First-principles data

r2SCAN+U predicts that MoFe₂O₆ (P4₂/mnm, no. 136) has a maximum atomic magnetic moment μ_max of 3.97 Bohr magnetons, a magnetisation μ0M of 0.00 T and a min(E_non-FM) − EFM of -100 meV per magnetic atom.
r2SCAN+D4 predicts that CuBr-V has a ΔHf of -0.27 eV/atom. Experiment gives CuBr (F-43m) a formation enthalpy of -0.539 eV/atom (298 K).
r²SCAN gives ZnSiO₃ ilmenite a ΔHf of -2.38 eV/atom. Experimentally, ZnSiO3 (phase not stated) has a formation enthalpy of -1260 kJ/mol (298 K).
r²SCAN predicts that ZnTi₅Sb₂ (I4/mcm, no. 140) has a ΔHf of -0.50 eV/atom.
r²SCAN gives Na2Al2Ti3O9 (P-3m1) (no spin) a ρ_calc of 3.28 g/cm³, an atomization energy per atom of 6.03 eV/atom and an electronic density of states at the Fermi level N(EF) of 0.48 per eV per atom.
PBE gives CaLiNa₇As (P4/nmm, no. 129) an atomic volume of 32.3 Å³ per atom.
r2SCAN+U predicts that UBO₄ (I4₁/amd, no. 141) has a ρ_calc of 8.09 g/cm³ and an energy relative to competing phases of 66 meV/atom.
r2SCAN+U gives FeBaKO₃ (Cmce, no. 64) a net magnetic moment μ of 0.00 μB/atom.
r²SCAN gives InLi₃P₂ (I-42d, no. 122) a theoretical bandgap of 1.80 eV. When InLi3P2 (I41/acd) is measured, the band gap is 1.99 eV (powder, UV-Vis reflectance).
r²SCAN predicts that Ga₃ZnSm (I-4m2, no. 119) has a ΔHf of -0.52 eV/atom.
r²SCAN predicts that AuNiTe₄ (P2/m, no. 10) (remark: the magnetic order is undecided) has a maximum atomic magnetic moment μ_max of 0.44 Bohr magnetons, a magnetisation μ0M of 0.04 T, an absolute value of the spin polarization at EF of 4 % and a min(E_non-FM) − EFM of -1 meV per magnetic atom.
r2SCAN+U gives Mn₂SeO₆ (P312, no. 149) a ΔHf of -1.45 eV/atom.
r²SCAN predicts that Ba(OH)Br (Pnma) has a net magnetic moment μ of 0.00 μB/atom.
r2SCAN+U gives MnNiOF₂ (P-1, no. 2) a ρ_calc of 4.76 g/cm³ and an energy relative to competing phases of 131 meV/atom.
r²SCAN predicts that NiHoGe (Pnma, no. 62) has an atomic volume of 17.3 Å³ per atom.
r²SCAN predicts that Al₃TlTe₅ (P2₁, no. 4) has a net magnetic moment μ of 0.00 μB/atom.
vdW-DF-cx gives Tl₃SeF (R-3, no. 148) an atomic volume of 28.6 Å³ per atom.
HSE06 gives In₅AgS₈ (F-43m, no. 216) a theoretical bandgap of 0.95 eV. Experimentally, In5AgS8 (Fd-3m) has a band gap of 1.8 eV (300 K).
r²SCAN gives WMnB (Pnma) a maximum atomic magnetic moment μ_max of 1.92 Bohr magnetons, a magnetisation μ0M of 0.70 T, an absolute value of the spin polarization at EF of 12 % and a min(E_non-FM) − EFM of 64 meV per magnetic atom.
r²SCAN predicts that Ni₃Mn₂P₃ (I4/mmm, no. 139) has an atomic volume of 12.9 Å³ per atom.
PBE predicts that AgSrSi (P-6m2, no. 187) has a net magnetic moment μ of 0.00 μB/atom.
G0W0@r2SCAN gives Zn₄B₆O₁₃ (I-43m, no. 217) a minimum direct G0W0 band gap (r2SCAN starting point) of 6.79 eV and a G₀W₀/r²SCAN gap difference Eg(direct) − Eg(fundamental) of 0.19 eV. Experimentally, it has a band gap of 5.71 eV (UV cutoff edge in transmission).
r2SCAN+U+rVV10 with independent particles and HSE06's gap gives scacchite (MnCl2) (R-3m) (gap: HSE06, wavelength: 589, thickness: 500) a high-frequency dielectric constant ε∞ in the independent-particle approximation of 3.30.
HSE06 gives AuLi₂Cl₃ (C2/m, no. 12) a theoretical bandgap of 4.11 eV.